Calculated properties

## ScIrPdB₂ (space group No. 119)
r2SCAN+rVV10 results
density of states within about 0.2 eV of the Fermi level: 0.292 states/eV per atom

## Ba2CuO2Cl2 (space group I4/mmm)
GGA-PBEsol results
density of states within about 0.2 eV of the Fermi level: 0.130 states/eV per atom

## Co₂Hf₃Ge₄ (space group No. 12)
BEEF-vdW results
density of states within about 0.2 eV of the Fermi level: 0.586 states/eV per atom

## CaMg₂La (space group No. 225)
PBEsol+SOC results
density of states within about 0.2 eV of the Fermi level: 0.992 states/eV per atom

## Fe₆InGe (space group No. 123), +1.5% shear strain between [110] and [001]
GGA-PBEsol results
density of states within about 0.2 eV of the Fermi level: 0.538 states/eV per atom
spin polarisation near the Fermi level: -62.35 %
largest spin moment on one atom: 2.400 μB
energy relative to the unstrained cell: 1.061 meV/atom
shear stress: 1.829 GPa

## Ni3In (space group P63/mmc)
GGA-PBEsol results
density of states within about 0.2 eV of the Fermi level: 1.124 states/eV per atom
spin polarisation near the Fermi level: -39.28 %
shear modulus (Hill average): 63.85 GPa
Young's modulus (Hill average): 170.8 GPa
elastic constant C11: 250.9 GPa
elastic constant C12: 138.6 GPa

## Ni₃CdAl₂ (space group No. 123)
LAK results
density of states within about 0.2 eV of the Fermi level: 0.478 states/eV per atom

## Nb₂NiBi (space group No. 11)
HSEsol+SOC results
density of states within about 0.2 eV of the Fermi level: 0.512 states/eV per atom

## Fe₃Ge (space group No. 225), +2% biaxial strain in the (110) plane
r²SCAN results
density of states within about 0.2 eV of the Fermi level: 0.711 states/eV per atom
mean Fermi velocity: 3.937 10⁵ m/s
spin polarisation near the Fermi level: -45.31 %
largest spin moment on one atom: 2.641 μB
expt.: unstrained Fe3Ge (Pm-3m): ordered moment = 2.2 μB (for Fe, by magnetisation measurements)

## Y₂AuAg₃ (space group No. 99)
HSE12 results
density of states within about 0.2 eV of the Fermi level: 0.247 states/eV per atom

## Pd₂AgSb (space group No. 123)
HSE results
density of states within about 0.2 eV of the Fermi level: 0.275 states/eV per atom
mean Fermi velocity: 8.779 10⁵ m/s

## TaW₆Ti (space group No. 123)
r²SCAN results
density of states within about 0.2 eV of the Fermi level: 0.557 states/eV per atom
shear modulus (Hill average): 96.66 GPa
Young's modulus (Hill average): 259.6 GPa
elastic constant C11: 408.1 GPa
elastic constant C12: 224.1 GPa
elastic constant C13: 196.4 GPa

## Pd4Co5 (space group I4/mmm), spins ferromagnetic
LDA (VWN) results
density of states within about 0.2 eV of the Fermi level: 0.957 states/eV per atom
spin polarisation near the Fermi level: -69.05 %
largest spin moment on one atom: 1.833 μB

## Ca3ZnO (space group Pm-3m), +2% biaxial strain in the (110) plane
AM05 results
density of states within about 0.2 eV of the Fermi level: 0.642 states/eV per atom
energy relative to the unstrained cell: 6.061 meV/atom
mean in-plane stress, positive in tension: 2.185 GPa

## TiPt₃Ag₂ (space group No. 65)
HISS+SOC results
density of states within about 0.2 eV of the Fermi level: 0.300 states/eV per atom

## CaCoGa₆ (space group No. 123)
r²SCAN results
density of states within about 0.2 eV of the Fermi level: 0.366 states/eV per atom